Computed values

Formula, Space group, System, lab value, Theory, Remark, Result
(110) bcc vanadium surface, -, 12.6 Å thick film, -, PBEsol, -, density of states N(E) averaged over approximately EF ± 0.2 eV 1.622 states/eV per atom
Hg2ZnTe3, -, "(010) surface slab, ~13 Å thick ({110} of the parent cubic lattice), outermost Te replaced by Se", -, RPBE+D3, -, ionization potential (IP) 4.89 eV
C40 NbSi2, P6222, "(0001) surface, 4.4 Å film", NbSi2 (P6222): work function 4.2 eV, LDA, -, workfunction 4.51 eV
chalcopyrite AgGaSe2, I-42d, -, volume 24.42 Å³/atom (diffraction), LDA, -, average volume per atom 23.8 Å^3/atom
In3AlP4, Pmm2, -, -, PBE, -, cell parameter a 4.130 angstrom; cell parameter along the b axis 8.271 angstrom; unit-cell edge length c 5.838 angstrom
zinc-blende SiGe, -, -, -, GFN1-xTB (tight binding), -, average volume per atom 23.1 Å^3/atom
indium monotelluride, -, "(110) surface slab, with a thickness of about 11 Å", -, PBEsol, doubtful, density of states N(E) averaged over approximately EF ± 0.2 eV 0.500 states/eV per atom
Ti2CN, R-3m, "(11-20) surface, 6.1 Å film", -, PBE, -, average distance from each atom to its closest neighbor 2.009 angstrom; slab thickness between the outermost nuclei 4.585 angstrom; minimum nearest-neighbour distance 1.977 angstrom
NaTlO2, R-3m, "neutral Na vacancy, 28-atom cell", -, r2SCAN, -, net spin magnetic moment per cell 1 Bohr magnetons; largest atomic spin magnetic moment 0.090 Bohr magnetons
Bi2Sb4Se6Te3, C2/m, -, -, r2SCAN+D3(BJ), -, formation enthalpy -0.25 eV atom⁻¹
W5Mo, Cmmm, "(010) surface, 9.0 Å film", -, LDA, doubtful, density of states N(E) averaged over approximately EF ± 0.2 eV 0.852 states/eV per atom
(0001) alpha-gallium oxide surface, -, 11.2 Å thick film, -, LDA, -, ionization potential (IP) 7.20 eV
B6As, R-3m, "Ge substituting for B (next to 6 B), 1 in 24", -, RPBE+D3, doubtful: it includes the strain energy of another functional's geometry, energy of substitution 3.01 eV
Cd3ZnSe4, Pmm2, -, -, PBE, doubtful, one-third of the trace of the high-frequency dielectric tensor 8.672
hcp Co, P63/mmc, "(0001) surface, 10.1 Å film", -, PW91, -, magnetic moment per atom 1.59 μB per atom
ScV2Ni2N5, Cmmm, -, -, r2SCAN, -, density of states N(E) averaged over approximately EF ± 0.4 eV 0.562 states/eV per atom
AlGa3As4, Cm, -, -, SCAN, doubtful: it includes the strain energy of another functional's geometry, GaAs–AlAs mixing energy (P63mc endmembers as reference) 2.609 meV/atom
sodium chromate, Cmcm, "neutral V_Na center (4-fold site), 28 atoms per supercell", -, r2SCAN, doubtful, mean outward NN displacement Δr around the defect 0.051 angstrom; maximum host-atom displacement Δr_max 0.136 angstrom
(100) Ga2AlP3 surface, I-4m2, 5.8 Å thick film, -, PBEsol, -, ionization potential (IP) 5.50 eV
(010) rubidium aluminate surface, Pna2_1, 4.0 Å thick film, -, PBE+D3(BJ), -, electron affinity χ 1.77 eV
CuRh2O4, Fd-3m, -, -, LDA, -, magnetic moment per atom 0.06 μB per atom
wurtzite InP, P63mc, "(10-10) surface, 7.3 Å film", "InP (zincblende, F-43m): electron affinity 4.38 eV", HSE06@PBE, -, electron affinity χ 3.86 eV
Mo3B2, P4/mbm, "(100) surface, 12.0 Å film", -, LDA, -, workfunction 4.74 eV
CaPd2As2, -, "(100) surface slab, thickness: approx. 9 Å, indexing: ordered cell, substitution: Ge for outermost As", -, r2SCAN, -, workfunction 4.14 eV